First-principles data

Compound & Space group & System & Functional & Remark & Result & experimental value \\
\hline
S₂Sn & #122 & - & optB88-vdW & doubtful: it relaxed to a cell whose proportions differ from the given one's by over 8% & minimum optical phonon frequency ω_min at the Γ point (imaginary modes negative) 64.40 cm^-1 & - \\
P₂PdZr & #129 & - & DFT (r2SCAN) & - & minimum optical phonon frequency ω_min at the Γ point (imaginary modes negative) -100.5 cm^-1 & - \\
AlI₈Mg₂Tl & #65 & - & HSE06@PBE & - & calculated E_gap 0.99 eV & - \\
GaSeTeTl & #187 & - & PBE+D3(BJ) & - & isotropic shear modulus μ (Hill approximation) 13.49 GPa; VRH Young's modulus 34.53 GPa; elastic tensor component C11 58.20 GPa; elastic tensor component C12 18.37 GPa; elastic tensor component C13 11.70 GPa; elastic tensor component C33 40.82 GPa & - \\
MnS₂ & #205 & - & DFT (LDA) & - & net magnetic moment μ 0.33 μ_B/atom & - \\
NbRu₃TaTi & #25 & pressurized to 8 GPa & DFT-PBEsol & - & unit cell dimension a 3.022 Å; cell length b 6.047 Å; length of lattice vector c 9.584 Å; density ρ 11.85 g/cm^3; mean NN distance 2.629 Å; shortest bond length from Nb to its first coordination sphere 2.624 Å & - \\
α-SSn & #62 & - & rVV10 & - & unit cell dimension a 11.52 Å; cell length b 4.067 Å; length of lattice vector c 4.432 Å; density ρ 4.821 g/cm^3; mean NN distance 2.682 Å & a = 11.201, b = 3.988, c = 4.332 Å (powder XRD, on the paper's own axes), density 5.2 g/cm³ (orthorhombic) \\
Cu2O & Pn-3m & +2.4% biaxial strain in the (110) plane & MACE-MPA-0 (machine-learned potential) & - & minimum optical phonon frequency ω_min at the Γ point (imaginary modes negative) 55.86 cm^-1 & - \\
ordered Ga₀.₅Al₀.₅N & #156 & uniaxially strained by +2% along [112̄0] & DFT-PBEsol & - & minimum optical phonon frequency ω_min at the Γ point (imaginary modes negative) 180.8 cm^-1; average high-frequency dielectric constant 5.163; directionally averaged long-wavelength refractive index 2.272 & Ga0.5Al0.5N (alloy, P63mc): electronic permittivity 4.4 (film, in the basal plane, infrared ellipsometry) \\
GeRb₄S₄ & #215 & (001) biaxial strain, ε_∥ = -4.5%, ε_⊥ = 0 & DFT-PBEsol & - & calculated E_g (direct) 2.518 eV & - \\
Cd₇S₄Se₃ & #160 & - & PET-OMAD-S+D3(BJ) (machine-learned potential) & - & isotropic shear modulus μ (Hill approximation) 14.54 GPa; VRH Young's modulus 40.40 GPa; elastic tensor component C11 86.06 GPa; elastic tensor component C12 51.02 GPa; elastic tensor component C13 45.88 GPa; elastic tensor component C33 91.53 GPa & - \\
AgCl & #216 & - & PBE+D3(BJ) & doubtful: it includes the strain energy of another functional's geometry & relative energy (rocksalt phase = 0) 54.01 meV per atom & - \\
MoRuV₂ & #225 & pressurized to 4.5 GPa & DFT (r2SCAN) & without LO-TO splitting & highest-frequency Γ mode without LO–TO splitting 262 cm^-1 & - \\
MoN₂Ru & #166 & - & PET-OMat-S (machine-learned potential) & - & bulk modulus K 300 GPa & - \\
La₂MgNi₉ & #160 & - & DFT-PBE & - & formation energy -0.30 eV/atom & - \\
CuTi₂W₃ & #5 & - & DFT (r2SCAN) & - & density of states within about 0.2 eV of the Fermi energy 0.970 states/eV per atom & - \\